Pt3 Rh3 V2 [Pm, No. 6] was studied in DFT-r2SCAN, where its V/N equals 14.0 Å³ per atom. Within DFT-r2SCAN, Bi1 F5 Zn1 [C2/c, No. 15] is found to have a V/N of 16.3 Å³ per atom. Within DFT-r2SCAN, C1 Fe1 Ga1 Mo1 [P3̄m1, No. 164] is found to have a V/N of 12.0 Å³ per atom. Within DFT-r2SCAN, As1 Co3 Mg2 [R3̄m, No. 166] is found to have a V/N of 13.6 Å³ per atom. Ca1 Cu2 [P6/mmm, No. 191] was studied in DFT-r2SCAN, where its V/N equals 19.3 Å³ per atom. Within r2SCAN+rVV10, As6 Ce2 Pu1 Sr3 [C2/m, No. 12] is found to have a V/N of 28.2 Å³ per atom. In experiments on Ho1 Ru2 Si2 (I4/mmm), the volume is 16.37 Å³/atom (diffraction). Ho1 Ru2 Si2 [I4/mmm, No. 139] was studied in DFT-r2SCAN, where its V/N equals 16.4 Å³ per atom. F4 Na2 O1 V1 [C2/c, No. 15] was studied in r2SCAN+U, where its V/N equals 12.9 Å³ per atom. Within DFT-r2SCAN, Ag1 Ca2 Cu1 [P2₁/m, No. 11] is found to have a V/N of 25.3 Å³ per atom. Within DFT-r2SCAN, Ag3 F1 O1 [P2₁/c, No. 14] is found to have a V/N of 15.0 Å³ per atom. Au1 Ca8 Ir2 [Cm, No. 8] was studied in DFT-r2SCAN, where its V/N equals 29.5 Å³ per atom. Within r2SCAN+rVV10, Ag1 As2 Cs4 Cu1 [C2/m, No. 12] is found to have a V/N of 34.6 Å³ per atom.